Computed values

* monoclinic RbOH (P2_1/m): r²SCAN linear pressure coefficient of E_g 162 meV/GPa, computed V(dE_g/dV) -3.29 eV, computed slope of the minimum direct gap vs. ln(V/V_0) -3.51 eV, B 20.3 GPa
* ZnS (P3m1): r²SCAN linear pressure coefficient of E_g 58.6 meV/GPa, computed V(dE_g/dV) -4.60 eV, computed slope of the minimum direct gap vs. ln(V/V_0) -4.60 eV, B 78.6 GPa [measured: ZnS (phase not stated): pressure slope of the gap = 63 meV/GPa (direct gap E0), bulk modulus = 77 GPa]
* rhombohedral CoFe5(PO4)6 (R3): r2SCAN+U linear pressure coefficient of E_g 25.1 meV/GPa, computed V(dE_g/dV) -3.86 eV, computed slope of the minimum direct gap vs. ln(V/V_0) -3.84 eV, logarithmic volume derivative of the magnetic moment 0.04, B 154 GPa
* NiGa(BO3)2 (P-1): r2SCAN+U linear pressure coefficient of E_g 27.1 meV/GPa, computed V(dE_g/dV) -4.68 eV, computed slope of the minimum direct gap vs. ln(V/V_0) -2.65 eV, logarithmic volume derivative of the magnetic moment 2.24, B 173 GPa
* tetragonal Ba4SnF10 (I4/m): r²SCAN linear pressure coefficient of E_g -18.0 meV/GPa, computed V(dE_g/dV) 1.16 eV, computed slope of the minimum direct gap vs. ln(V/V_0) 1.00 eV, B 64.1 GPa
* monoclinic CsCO2N5 (C2/c): r²SCAN linear pressure coefficient of E_g -53.5 meV/GPa, computed V(dE_g/dV) 0.81 eV, computed slope of the minimum direct gap vs. ln(V/V_0) 0.74 eV, B 15.1 GPa
* cubic ZnMnCr4Se8 (F-43m): r²SCAN linear pressure coefficient of E_g 16.0 meV/GPa, computed V(dE_g/dV) -1.23 eV, computed slope of the minimum direct gap vs. ln(V/V_0) -1.50 eV, logarithmic volume derivative of the magnetic moment 0.36, B 76.6 GPa
* orthorhombic Na2YbMoO4(PO4) (Ibca): r²SCAN linear pressure coefficient of E_g 14.7 meV/GPa, computed V(dE_g/dV) -0.95 eV, computed slope of the minimum direct gap vs. ln(V/V_0) -0.90 eV, logarithmic volume derivative of the magnetic moment 0.02, B 64.7 GPa
* monoclinic GeAsP (C2): r2SCAN+rVV10 linear pressure coefficient of E_g 0.6 meV/GPa, computed V(dE_g/dV) -0.01 eV, computed slope of the minimum direct gap vs. ln(V/V_0) 0.90 eV, B 22.2 GPa
* triclinic C12H12CdCl2N2O2 (P-1): r2SCAN+rVV10 linear pressure coefficient of E_g -155 meV/GPa, computed V(dE_g/dV) 3.35 eV, computed slope of the minimum direct gap vs. ln(V/V_0) 1.68 eV, B 21.6 GPa
* K6MnS4 (P63mc): r2SCAN+rVV10 linear pressure coefficient of E_g 38.4 meV/GPa, computed V(dE_g/dV) -0.99 eV, computed slope of the minimum direct gap vs. ln(V/V_0) -0.99 eV, logarithmic volume derivative of the magnetic moment 0.01, B 25.7 GPa
* triclinic K2ZnCr4O14·2H2O (P-1): r²SCAN linear pressure coefficient of E_g -21.0 meV/GPa, computed V(dE_g/dV) 0.54 eV, computed slope of the minimum direct gap vs. ln(V/V_0) 0.63 eV, B 25.9 GPa
* orthorhombic C6H4Ag2N8 (Pna2_1): r2SCAN+rVV10 linear pressure coefficient of E_g -83.7 meV/GPa, computed V(dE_g/dV) 1.91 eV, computed slope of the minimum direct gap vs. ln(V/V_0) 2.14 eV, B 22.8 GPa
* scheelite-type YAsO4: r²SCAN linear pressure coefficient of E_g 38.5 meV/GPa, computed V(dE_g/dV) -6.07 eV, computed slope of the minimum direct gap vs. ln(V/V_0) -6.07 eV, B 158 GPa [measured: bulk modulus = 149 GPa (powder, 295 K, synchrotron XRD in a diamond-anvil cell)]
* tetragonal CaMn2As2 (I4/mmm): r²SCAN linear pressure coefficient of E_g -46.5 meV/GPa, computed V(dE_g/dV) 2.38 eV, computed slope of the minimum direct gap vs. ln(V/V_0) 1.32 eV, logarithmic volume derivative of the magnetic moment 0.38, B 51.3 GPa
* orthorhombic MgScCrS4 (Imma): r²SCAN linear pressure coefficient of E_g 1.1 meV/GPa, computed V(dE_g/dV) -0.09 eV, logarithmic volume derivative of the magnetic moment 0.33, B 79.7 GPa
* monoclinic CuSb(PO4)2 (P2_1/m): r²SCAN linear pressure coefficient of E_g 1.6 meV/GPa, computed V(dE_g/dV) -0.06 eV, computed slope of the minimum direct gap vs. ln(V/V_0) 0.24 eV, logarithmic volume derivative of the magnetic moment -0.42, B 35.5 GPa
* monoclinic CrSnO4 (C2/m): r2SCAN+U linear pressure coefficient of E_g 6.5 meV/GPa, computed V(dE_g/dV) -1.34 eV, computed slope of the minimum direct gap vs. ln(V/V_0) -1.22 eV, logarithmic volume derivative of the magnetic moment 1.33, B 207 GPa
* tetragonal Hg2GeTe4 (I-4): r2SCAN+rVV10 linear pressure coefficient of E_g 4.3 meV/GPa, computed V(dE_g/dV) -0.14 eV, computed slope of the minimum direct gap vs. ln(V/V_0) -0.14 eV, B 32.7 GPa
* cobaltite (CoAsS): r²SCAN linear pressure coefficient of E_g 5.2 meV/GPa, computed V(dE_g/dV) -0.75 eV, computed slope of the minimum direct gap vs. ln(V/V_0) -0.37 eV, B 143 GPa
* trigonal MgMn2O8 (P-3m1): r2SCAN+rVV10 linear pressure coefficient of E_g -175 meV/GPa, computed V(dE_g/dV) 1.84 eV, computed slope of the minimum direct gap vs. ln(V/V_0) 0.42 eV, B 10.5 GPa
* spinel CuFeRh4S8: r²SCAN linear pressure coefficient of E_g -8.7 meV/GPa, computed V(dE_g/dV) 1.00 eV, computed slope of the minimum direct gap vs. ln(V/V_0) 1.11 eV, logarithmic volume derivative of the magnetic moment 0.32, B 115 GPa
* orthorhombic Y2Ti3O9 (Pnma): r²SCAN linear pressure coefficient of E_g 12.6 meV/GPa, computed V(dE_g/dV) -2.32 eV, computed slope of the minimum direct gap vs. ln(V/V_0) -2.13 eV, B 184 GPa
* tetragonal Ba7SrTi8O24 (I4mm): r²SCAN linear pressure coefficient of E_g 7.1 meV/GPa, computed V(dE_g/dV) -0.84 eV, B 117 GPa
* tetragonal C8H24MnN2Se10Sn4 (I-4): r2SCAN+rVV10 linear pressure coefficient of E_g -67.0 meV/GPa, computed V(dE_g/dV) 0.98 eV, computed slope of the minimum direct gap vs. ln(V/V_0) 0.98 eV, logarithmic volume derivative of the magnetic moment 0.01, B 14.6 GPa
* orthorhombic BaCa2ZnSe4 (Cmcm): r2SCAN+rVV10 linear pressure coefficient of E_g -34.8 meV/GPa, computed V(dE_g/dV) 1.68 eV, computed slope of the minimum direct gap vs. ln(V/V_0) 1.46 eV, B 48.2 GPa
* trigonal La2CF2 (P-3m1): r²SCAN linear pressure coefficient of E_g -15.9 meV/GPa, computed V(dE_g/dV) 1.60 eV, computed slope of the minimum direct gap vs. ln(V/V_0) 1.60 eV, B 101 GPa
* C12H17ClN2OS (P-1): r2SCAN+rVV10 linear pressure coefficient of E_g -106 meV/GPa, computed V(dE_g/dV) 1.20 eV, computed slope of the minimum direct gap vs. ln(V/V_0) 1.64 eV, B 11.4 GPa
* SnSiO3 (P2/c): r²SCAN linear pressure coefficient of E_g -39.3 meV/GPa, computed V(dE_g/dV) 1.69 eV, computed slope of the minimum direct gap vs. ln(V/V_0) 1.65 eV, B 43.1 GPa
* triclinic Yb(IO3)3·2H2O (P-1): r2SCAN+rVV10 linear pressure coefficient of E_g 13.2 meV/GPa, computed V(dE_g/dV) -0.42 eV, computed slope of the minimum direct gap vs. ln(V/V_0) -0.43 eV, logarithmic volume derivative of the magnetic moment 0.00, B 31.6 GPa
* trigonal CaRuVO6 (P-31c): r²SCAN linear pressure coefficient of E_g -0.9 meV/GPa, computed V(dE_g/dV) 0.09 eV, computed slope of the minimum direct gap vs. ln(V/V_0) 0.17 eV, logarithmic volume derivative of the magnetic moment 0.07, B 105 GPa
* hexagonal SrZnOTe (P6_3mc): r²SCAN linear pressure coefficient of E_g 86.7 meV/GPa, computed V(dE_g/dV) -4.40 eV, computed slope of the minimum direct gap vs. ln(V/V_0) -4.40 eV, B 50.7 GPa